{"formula": "Ti2FeCo2", "sg": "Immm", "case": "under uniaxial strain of -1% in the [001] direction", "xc": "SevenNet-l3i5 (machine-learned potential)", "volume [Å³ per atom]": 14}
{"formula": "C5FeO5", "sg": "C2/c", "case": "3 GPa", "xc": "r²SCAN+D3(BJ)", "volume [Å³ per atom]": 13, "measured": "C5FeO5 (C2/c) at ambient pressure: volume = 16.01 Å³/atom (diffraction)"}
{"formula": "TaWN2", "sg": "P-6m2", "xc": "PET-OMat-S (machine-learned potential)", "volume [Å³ per atom]": 11}
{"formula": "TiGaBr6", "sg": "R-3", "xc": "HSE06", "volume [Å³ per atom]": 28}
{"formula": "ZrSn2S6", "sg": "P-31m", "case": "P-31m chemical order, 67% hetero-pairs", "xc": "PET-OMat-S+D3(BJ) (machine-learned potential)", "volume [Å³ per atom]": 23}
{"formula": "Fe2Te", "sg": "Cmcm", "xc": "rVV10", "volume [Å³ per atom]": 18}
{"formula": "Zr4HgC2Bi", "sg": "P-6m2", "xc": "LAK", "volume [Å³ per atom]": 19}
{"formula": "La4Cd4SiGe3", "sg": "C2", "xc": "HSE06", "volume [Å³ per atom]": 26}
{"formula": "NbNiAs", "sg": "P-62m", "xc": "r2SCAN", "volume [Å³ per atom]": 14}
{"formula": "ScAgHfS4", "sg": "Imma", "case": "under uniaxial strain of -3% in the [010] direction", "xc": "r2SCAN", "volume [Å³ per atom]": 22}
{"formula": "NaB6C", "sg": "Amm2", "xc": "MACE-MPA-0 (machine-learned potential)", "volume [Å³ per atom]": 8}
{"formula": "Ga2STe2", "sg": "C2/m", "xc": "rev-vdW-DF2", "volume [Å³ per atom]": 30}